C2H2BClF3N (P-1): calculated and measured properties

Volume: calculated: r²SCAN+D3(BJ) 12.12 Å³/atom; r²SCAN+D3(BJ)-ATM 12.21 Å³/atom; r²SCAN+rVV10 11.84 Å³/atom; rVV10 12.16 Å³/atom; HSE06+D3(BJ) 12.84 Å³/atom | experiment: 12.98 Å³/atom (173 K, diffraction)